Calculated properties

Compound & Space group & Case & Functional & Remark & Result & lab value \\
\hline
xenon dibromide & P2₁/c & - & r²SCAN+rVV10 & - & atomic volume 41.8 A^3/atom & - \\
LiTi2Fe2Rh4Ga3 & P-3m1 & - & DFT (PBEsol) & - & enthalpy of formation -0.64 eV/atom & - \\
Y2Mn4C5 & C2/m & - & r2SCAN meta-GGA & - & crystal density 5.92 g/cm3; formation energy ΔEcp relative to the most competing phases 104 meV/atom; E_coh 5.56 eV/atom; Fermi-level density of states 0.38 per eV per atom & - \\
Ba2PtSiO6 & R-3m & - & r2SCAN meta-GGA & - & total magnetic moment per atom 0.00 μB/atom & - \\
magnesium tantalum nitride Mg₄TaN₄ & C2/m & - & r2SCAN meta-GGA & - & enthalpy of formation -1.03 eV/atom & - \\
SnFe₄Se₃S₂ & P2₁/m & - & r²SCAN+rVV10 & - & max. atomic moment 3.11 Bohr magnetons; magnetic polarization J 0.00 T; unsigned degree of spin polarisation at EF 0.00 % & - \\
cobalt indium silicide Co₂In₂Si₃ & P3̄m1 & - & r2SCAN meta-GGA & - & atomic volume 16.2 A^3/atom & - \\
GaMgAt₅ & P1̄ & - & r²SCAN+rVV10 & - & enthalpy of formation -0.57 eV/atom & - \\
sodium cobalt tantalum oxide NaCoTaO₄ & P1 & - & r²SCAN+U & the magnetic order is undecided & total magnetic moment per atom 0.14 μB/atom & - \\
lanthanum copper aluminum oxide La₂CuAlO₆ & R32 & (011̄8)-oriented surface & r2SCAN meta-GGA & - & ionization potential 6.05 eV & - \\
ZrW2O7 & P21/c & - & r²SCAN+rVV10 & - & theoretical energy gap 0.00 eV & - \\
hafnium niobium sulfide HfNb₃S₂ & P4mm & - & MS2 & - & shear modulus 51 GPa; elastic modulus 125 GPa & - \\
BaGeIrO6 & P312 & - & r2SCAN meta-GGA & - & net moment per magnetic atom from an unconstrained noncollinear calculation 0.00 Bohr magnetons & - \\
cobalt nickel boride Co₂NiB₂ & Cmmm & - & r2SCAN meta-GGA & - & crystal density 7.83 g/cm3; formation energy ΔEcp relative to the most competing phases 125 meV/atom; E_coh 5.43 eV/atom; Fermi-level density of states 0.48 per eV per atom & - \\
Zr₂ThSe₃S₃ & C2/m & - & r²SCAN+rVV10 & - & total magnetic moment per atom 0.00 μB/atom & - \\
Mn3B2 & Cmmm & - & r2SCAN meta-GGA & - & crystal density 6.41 g/cm3; formation energy ΔEcp relative to the most competing phases 78 meV/atom; E_coh 4.71 eV/atom; Fermi-level density of states 0.51 per eV per atom & - \\
rock-salt MgSe & Fm-3m & - & r²SCAN+rVV10 & - & bulk modulus 68 GPa & bulk modulus 62.8 GPa (powder, energy-dispersive X-ray diffraction under pressure) \\
Fe2Ga2Ge3 & I4/mmm & - & r2SCAN meta-GGA & - & atomic volume 15.9 A^3/atom & - \\
Cu2Mg2O3 & Pm & - & r2SCAN meta-GGA & - & total magnetic moment per atom 0.00 μB/atom & - \\
PbGe₂O₆ & P321 & (033̄2)-oriented surface & r2SCAN meta-GGA & - & surface energy 1.26 J/m^2 & - \\
potassium barium niobium oxide K₅BaNb₆O₁₈ & P4/mmm & (001)-oriented surface & r2SCAN meta-GGA & - & surface energy 0.76 J/m^2 & - \\
cesium nickel oxide CsNiO₂ & Cmce & - & r2SCAN meta-GGA & - & shear modulus 14 GPa; elastic modulus 37 GPa & - \\
pyrochlore-type scandium disilicate & - & - & diffusion Monte Carlo on cohesion (with LDA's fixed nodes) & - & DMC cohesive energy 6.73 eV/atom & - \\
Sc3HfFe2Co2Sn4 & Pm & double counting: fixed, bands: r2scan, kelvin: 600 & r²SCAN+DMFT at 600 K with a fixed double counting & - & magnetic-ion contribution to the states at the poorer edge of the DMFT gap (0 if there is no gap or a wide band sets it) 0.00 % & - \\
Cu₃BaPSe₅ & P6₃/mmc & - & r2SCAN meta-GGA & - & max. atomic moment 0.19 Bohr magnetons; magnetic polarization J 0.01 T; unsigned degree of spin polarisation at EF 19 %; ferromagnetic stabilization energy relative to the lowest competing magnetic order 10 meV per magnetic atom & - \\
LaAgMgSe3 & Pmmn & - & r²SCAN+rVV10 & - & atomic volume 26.3 A^3/atom & - \\
TiRuO4 & P-421m & - & r²SCAN+U & not an altermagnet & spin polarisation of the current along its most favourable direction 0.00 %; maximal altermagnetic spin-splitting energy 0.00 eV; average altermagnetic spin splitting 0.000 eV & - \\
Ge₃MoSe₆ & P1̄ & - & r²SCAN+rVV10 & - & atomic volume 25.4 A^3/atom & - \\
B8 iron(II) oxide & - & - & r²SCAN+rVV10 & - & crystal density 6.48 g/cm3; formation energy ΔEcp relative to the most competing phases 103 meV/atom; E_coh 5.25 eV/atom & FeO (Fm-3m): density 5.6 g/cm³ (293 K); FeO (cubic, Fm-3m): cohesive energy 4.8079 eV per atom (0 K) \\
platinum zirconium iridium sulfide PtZrIrS₅ & P1̄ & - & r²SCAN+rVV10 & - & enthalpy of formation -0.89 eV/atom & - \\
strontium zirconate & Imma & - & DD-r²SCANH with spin-orbit coupling & - & theoretical energy gap 6.16 eV & - \\
strontium calcium oxide Sr₃Ca₂O₅ & Cmmm & - & r2SCAN meta-GGA & - & enthalpy of formation -2.96 eV/atom & - \\